wurtzite gallium antimonide (P6<sub>3</sub>mc) | HSE06 hybrid DFT (remark: doubtful: it includes the strain energy of another functional's geometry) | ΔE<sub>f</sub>: -0.24 eV per atom; vs expt.: GaSb (F-43m): formation enthalpy = -41.9 kJ/mol, or -0.217 eV per atom
Mo<sub>8</sub>CrW (P-1) | r2SCAN meta-GGA (remark: without LO-TO splitting) | ω<sub>max</sub>(Γ): 274 cm^-1
ZnAlBO<sub>4</sub> (I-4), biaxially strained by +0.8% in the (001) plane | DFT (PBEsol) | lowest zone-center optical phonon frequency (negative if imaginary): 177.7 cm^-1 | average high-frequency dielectric constant: 3.193 | long-wavelength index of refraction (isotropic average): 1.787 | Δn (n<sub>e</sub> − n<sub>o</sub>): -0.010
AgCd<sub>2</sub>InSe<sub>4</sub> (I-42m) | PET-MAD-S 1.6 (machine-learned potential) | Hill shear modulus: 12.72 GPa | Hill Young's modulus E<sub>H</sub>: 35.01 GPa | elastic tensor component C<sub>11</sub>: 57.38 GPa | elastic tensor component C<sub>12</sub>: 42.97 GPa | elastic tensor component C<sub>13</sub>: 42.32 GPa | elastic tensor component C<sub>33</sub>: 56.46 GPa
Zr<sub>3</sub>SnO (Pm-3m) | AM05+SOC | DOS near E<sub>F</sub> (about ±0.2 eV): 1.420 states/eV per atom
AgCu2Al2 (Cm) | r²SCAN+rVV10+SOC | ΔE<sub>f</sub>: -0.10 eV per atom
La<sub>3</sub>Y<sub>3</sub>Zn<sub>3</sub>AlGa<sub>2</sub> (Imm2) | MACE-MPA-0 (machine-learned potential) | volume per atom: 25.0 Å³ per atom
BeZn<sub>3</sub>Te<sub>4</sub> (I-42m) | r2SCAN meta-GGA | unit cell dimension a: 6.001 Å | c lattice constant: 11.98 Å | ρ<sub>calc</sub>: 5.508 g/cm³ | mean distance to the closest neighbouring atom: 2.534 Å